DFT results

compound; space group; case; functional; remark; calculated band gap [eV]; observed
Ge2BiSbS5; Cm, monoclinic; uniaxially strained by -1.5% along [001], zero transverse strain; DFT-LDA; -; 0.2; -
LaScO3; P3m1, trigonal; under 6 GPa; GW (G₀W₀@PBE); doubtful: the step to a band edge, which was taken from another method's bands, may not hold here; 5.5; LaScO3 (Pnma) at ambient pressure: band gap = 6.0 eV (onset of optical conductivity)